Task: estimate the r²SCAN result for Pd4Co5 (space group I4/mmm) (no spin).
Answer: V/N 12.3 Å3/atom

Q: What does LDA give for Zr₄SeS₅Te₂ (space group P1, #1) (remark: doubtful: it includes the strain energy of another functional's geometry)?
A: The formation energy per atom is -1.50 eV atom⁻¹.

Task: estimate the HSE06 result for TiNb₃CN₃ (space group P3m1, #156) (remark: doubtful: it includes the strain energy of another functional's geometry).
Answer: formation energy per atom -1.13 eV atom⁻¹

Q: What does rMS-RPBEl give for the Mn-Fe-Pt compound MnFe₄Pt₃ (space group Pm, #6)?
A: The net magnetic moment μ is 0.00 μB/atom.

Task: estimate the LDA result for UPd2Si2 (space group I4/mmm) (+2.4% biaxial strain in the (001) plane).
Answer: density of states within about 0.4 eV of the Fermi energy 1.585 states/eV per atom, strain energy 11.58 meV per atom and mean in-plane normal stress in the tension-positive convention 4.279 GPa

Q: What does PET-OMat-S (machine-learned potential) give for the Ba-Co-Ni compound BaCo₃Ni₂ (space group P6/mmm, #191)?
A: The lowest q = 0 optical phonon frequency ν_opt (minus sign if imaginary) is 48.59 cm⁻¹.

Task: estimate the HSE06 result for the magnesium gold phosphide MgAuP (space group P6₃/mmc, #194) (remark: doubtful: it includes the strain energy of another functional's geometry).
Answer: formation energy per atom -0.29 eV atom⁻¹

Q: What does PBEsol give for Co2AgCu (space group P4mm)?
A: The bulk elastic modulus is 169 GPa.

Task: estimate the r²SCAN result for Cd3HgZn4Te8 (space group R3m).
Answer: V/N 31.9 Å3/atom

Q: What does mBEEF give for Ir2Ge3 (space group C2/c) (on the lattice of Co2Ge3)?
A: The density of states within about 0.2 eV of the Fermi energy is 0.254 states/eV per atom.

Task: estimate the PET-OMAD-S (machine-learned potential) result for BaSc4Ga5 (space group P4/mmm).
Answer: bulk elastic modulus 64 GPa

As measured, C14H10 (P21) at ambient pressure has a volume of 10.09 Å³/atom (diffraction).
Q: What does rVV10 give for phenanthrene (C₁₄H₁₀) (P = 4 GPa) (remark: doubtful: the cell isn't fully relaxed)?
A: The V/N is 8.0 Å3/atom.